1. TaGaSeCl4 [No. 5]: M05-2X calculated smallest valence-to-conduction band gap at the same k-point 4.985 eV
2. Ga4BAs5 [No. 160], uniaxial strain ε = -0.5% along [11-20]: HSE calculated smallest valence-to-conduction band gap at the same k-point 0.625 eV, strain energy per atom 0.219 meV per atom, applied uniaxial stress (σ > 0 for tension) -0.666 GPa
3. AgNbO3 [P4mm]: M05-2X calculated smallest valence-to-conduction band gap at the same k-point 6.647 eV; vs expt.: AgNbO3 (Pbcm): band gap 2.8 eV (polycrystal, UV-vis absorption)
4. barium strontium titanium sulfide (BaSrTiS4) [No. 11]: LDA calculated smallest valence-to-conduction band gap at the same k-point 2.076 eV
5. Ga2B4As3Bi3 [No. 156]: HSE calculated smallest valence-to-conduction band gap at the same k-point 0.174 eV
6. Cs2Sb2OTe3 [No. 1]: GGA-PBEsol calculated smallest valence-to-conduction band gap at the same k-point 1.338 eV
7. gallium tantalum oxide (GaTaO4) [No. 216]: DSH calculated smallest valence-to-conduction band gap at the same k-point 9.335 eV
8. Ge3Si5 [No. 160]: mTASK calculated smallest valence-to-conduction band gap at the same k-point 1.734 eV
9. InAlAsSb [Pmm2], -3.6% biaxial strain in the (100) plane, other dimensions held: WC calculated smallest valence-to-conduction band gap at the same k-point 0.505 eV
10. cubic inverse perovskite Ca3GeO, uniaxial strain ε = -0.75% along [001]: HSE calculated smallest valence-to-conduction band gap at the same k-point 0.430 eV, strain energy per atom 0.476 meV per atom, applied uniaxial stress (σ > 0 for tension) -0.977 GPa; vs expt.: Ca3GeO (Imma): optical gap 0.8 eV (from a Tauc plot for a direct gap, at room temperature, by diffuse reflectance, on a pressed powder)
11. Ba3Lu4O9 [R32], +2% biaxial strain in the (0001) plane, other dimensions held: vdW-DF-cx calculated smallest valence-to-conduction band gap at the same k-point 3.091 eV; vs expt.: unstrained Ba3Lu4O9 (R3): band gap 5.64 eV (powder, diffuse reflectance)
12. Ca2SrBr6 [P-62m]: PBE0 calculated smallest valence-to-conduction band gap at the same k-point 5.739 eV